DFT results

| Formula | Symmetry | Case | Method | Result | measured |
|---|---|---|---|---|---|
| cubic cobalt diselenide | - | compare: elements | RPBE | GGA-RPBE atomic volume 17.24 Å^3/atom; energy of formation E_f at the RPBE level -0.151 eV per atom; maximum local magnetic moment (RPBE) 0.92 μ_B | volume 16.76 Å³/atom (diffraction), formation enthalpy -92.5 kJ/mol (298.15 K, from cell measurements at 343 to 431 K, electrochemical cell) |
| Zr2Ir2SbAs | P-4m2 | compare: mixture | RPBE | GGA-RPBE atomic volume 20.80 Å^3/atom; energy of formation E_f at the RPBE level -0.894 eV per atom | - |
| IrSi₄Zr₄ | C2/m | compare: mixture | RPBE | GGA-RPBE atomic volume 17.55 Å^3/atom; energy of formation E_f at the RPBE level -0.976 eV per atom | - |
| CaO₄SrTi | P4/nmm | compare: mixture | RPBE | GGA-RPBE atomic volume 13.68 Å^3/atom; energy of formation E_f at the RPBE level -2.862 eV per atom | - |
| Cu₂Mn | Pbcm | compare: mixture | RPBE | GGA-RPBE atomic volume 12.93 Å^3/atom; energy of formation E_f at the RPBE level 0.020 eV per atom; maximum local magnetic moment (RPBE) 3.26 μ_B | - |
| CaIr2O5 | Pnnm | compare: mixture | RPBE | GGA-RPBE atomic volume 12.00 Å^3/atom; energy of formation E_f at the RPBE level -1.143 eV per atom; maximum local magnetic moment (RPBE) 0.00 μ_B | - |